Within PET-OMAD-S+D3(BJ) (machine-learned potential), Mg2STe (I-42d) (at 2 GPa) is found to have an orientation-averaged phonon thermal conductivity at 300 K of 3.407 W/m-K, a lattice thermal conductivity κ⊥ (normal to c) at 300 K of 3.514 W/m-K, a κL along the c axis at 300 K of 3.193 W/m-K and an isotopically pure lattice thermal conductivity κ_pure at 300 K, averaged over x, y and z of 3.468 W/m-K.

Within r²SCAN, BiSbTl₂ (I-42d) (remark: doubtful; metallic, and in good metals electrons carry most of the heat; the lattice part leaves out scattering by electrons, so may be too high) is found to have an orientation-averaged phonon thermal conductivity at 300 K of 0.651 W/m-K, a lattice thermal conductivity κ⊥ (normal to c) at 300 K of 0.685 W/m-K, a κL along the c axis at 300 K of 0.583 W/m-K and an isotopically pure lattice thermal conductivity κ_pure at 300 K, averaged over x, y and z of 0.651 W/m-K.

Mg₅O₆Zn (P4/mmm) (at 4.5 GPa) was studied in PET-MAD-S 1.6 (machine-learned potential), where its orientation-averaged phonon thermal conductivity at 300 K equals 25.66 W/m-K, its lattice thermal conductivity κ⊥ (normal to c) at 300 K equals 28.84 W/m-K, its κL along the c axis at 300 K equals 19.29 W/m-K and its isotopically pure lattice thermal conductivity κ_pure at 300 K, averaged over x, y and z equals 27.58 W/m-K.

NaLiCo2O4 (R-3m) (2 + 2 superlattice) was studied in PET-MAD-S 1.6+D3(BJ) (machine-learned potential), where its orientation-averaged phonon thermal conductivity at 300 K equals 23.85 W/m-K, its lattice thermal conductivity κ⊥ (normal to c) at 300 K equals 32.94 W/m-K, its κL along the c axis at 300 K equals 5.673 W/m-K and its isotopically pure lattice thermal conductivity κ_pure at 300 K, averaged over x, y and z equals 24.12 W/m-K.

Within r²SCAN, MgZnO2 (P4/mmm) (1 + 1 superlattice) is found to have an orientation-averaged phonon thermal conductivity at 300 K of 20.38 W/m-K, a lattice thermal conductivity κ⊥ (normal to c) at 300 K of 20.79 W/m-K and an isotopically pure lattice thermal conductivity κ_pure at 300 K, averaged over x, y and z of 20.95 W/m-K.

Experimentally, ZnSnP2 (I-42d) has a thermal conductivity of 4.2 W/(m K) (polycrystal, 300 K, flash thermal diffusivity). Within PET-OMat-S (machine-learned potential), ZnSnP2 (P-4m2) is found to have an orientation-averaged phonon thermal conductivity at 300 K of 42.96 W/m-K, a lattice thermal conductivity κ⊥ (normal to c) at 300 K of 45.25 W/m-K, a κL along the c axis at 300 K of 38.37 W/m-K and an isotopically pure lattice thermal conductivity κ_pure at 300 K, averaged over x, y and z of 50.49 W/m-K.

SiGeC2 (P-4m2) was studied in GGA-PBEsol, where its orientation-averaged phonon thermal conductivity at 300 K equals 225.3 W/m-K, its lattice thermal conductivity κ⊥ (normal to c) at 300 K equals 242.8 W/m-K and its κL along the c axis at 300 K equals 190.2 W/m-K.

yttrium oxytelluride (I4/mmm) was studied in PET-MAD-S 1.6 (machine-learned potential), where its orientation-averaged phonon thermal conductivity at 300 K equals 11.43 W/m-K, its lattice thermal conductivity κ⊥ (normal to c) at 300 K equals 14.14 W/m-K, its κL along the c axis at 300 K equals 5.987 W/m-K and its isotopically pure lattice thermal conductivity κ_pure at 300 K, averaged over x, y and z equals 11.67 W/m-K.